Computed values

C28H24N2O4S4 [#2], at 1.5 gigapascals
functional: PBEsol+D3(BJ)
calculated E_gap: 0.93 eV

MgBi2O6 [#65]
functional: HSE12
calculated E_gap: 0.68 eV
lab value: MgBi2O6 (P42/mnm): optical gap 1.8 eV (diffuse reflectance)

Cu2CoSn [R3m], at 2.5 GPa
functional: DFT-HSE06
calculated E_gap: 0.00 eV

Ta2TiWCo8 [#115], at 2 gigapascals
functional: PBEsol+DMFT
calculated E_gap: 0.00 eV

CaSnCl4 [#12], with the lattice vectors of CaSnBr4
functional: DD-RSH-CAM
calculated E_gap: 5.22 eV

Sb2SSe2 [#160]
functional: r2SCAN+D3(BJ)
calculated E_gap: 0.53 eV
lab value: Sb2SSe2 (alloy, Pnma): band gap 1.25 eV (nanostructure, optical absorption)

CsTiI3 [#194], under biaxial strain of +2% in the (10-10) plane
functional: DFT-PBEsol
calculated E_gap: 0.00 eV

CsLi3Ta4Se12 [#204]
functional: DFT (LDA)
calculated E_gap: 0.00 eV

C10H6S2 [#2], at 1.5 gigapascals
functional: evGW0@r2SCAN
calculated E_gap: 4.33 eV

Ba2MgMoO6 [#123], P4/mmm ordering, 33% unlike pairs
functional: mTASK
calculated E_gap: 0.00 eV
lab value: Ba2MgMoO6 (Fm-3m): band gap 2.7 eV (powder, diffuse reflectance)

Sr12Si3GeO4 [#6], +3% uniaxial strain parallel to [001]
functional: DFT-HSE06
calculated E_gap: 0.98 eV

In2Si2O7 [P21/m], +1.5% uniaxial strain along [100]
functional: DFT-HSE06
calculated E_gap: 4.14 eV

SrSi2-type barium disilicide, +2.4% equibiaxial strain in (001), other strain components zero
functional: GW (G₀W₀@r2SCAN)
remark: doubtful
calculated E_gap: 0.33 eV
lab value: unstrained BaSi2 (phase not stated): band gap 1.3 eV (indirect, approximate)

TiNi2Sb [Fm-3m]
functional: DFT-PBEsol
calculated E_gap: 0.00 eV

YZn2SbO6 [#146]
functional: DFT-r2SCAN
calculated E_gap: 3.04 eV

Mo3S2Se4 [#8], under biaxial strain of +0.75% in the (001) plane
functional: HSE06+D3(BJ)
calculated E_gap: 1.41 eV

PdNiSn2 [#99]
functional: revTPSS
calculated E_gap: 0.00 eV

AuCu4Ag2In2 [C2/m]
functional: DFT-PBEsol
calculated E_gap: 0.00 eV

Ca2SnBiO6 [#146]
functional: DFT-HSE06
calculated E_gap: 0.00 eV

Sr3Ag2Zn2As4 [#164], with the lattice vectors of Sr3Ag2Zn2P4
functional: DFT-HSE06
calculated E_gap: 0.00 eV

Sr2AgBi [#123], input structure: variant 1 in space group P4/mmm
functional: DFT-HSE06
calculated E_gap: 0.00 eV

InAl3As4 [#38]
functional: DFT-r2SCAN
calculated E_gap: 1.57 eV

La2CoN3 [#71]
functional: optB88-vdW
calculated E_gap: 0.00 eV

SrAuAs [#187], under biaxial strain of +1.2% in the (0001) plane
functional: TM
calculated E_gap: 0.00 eV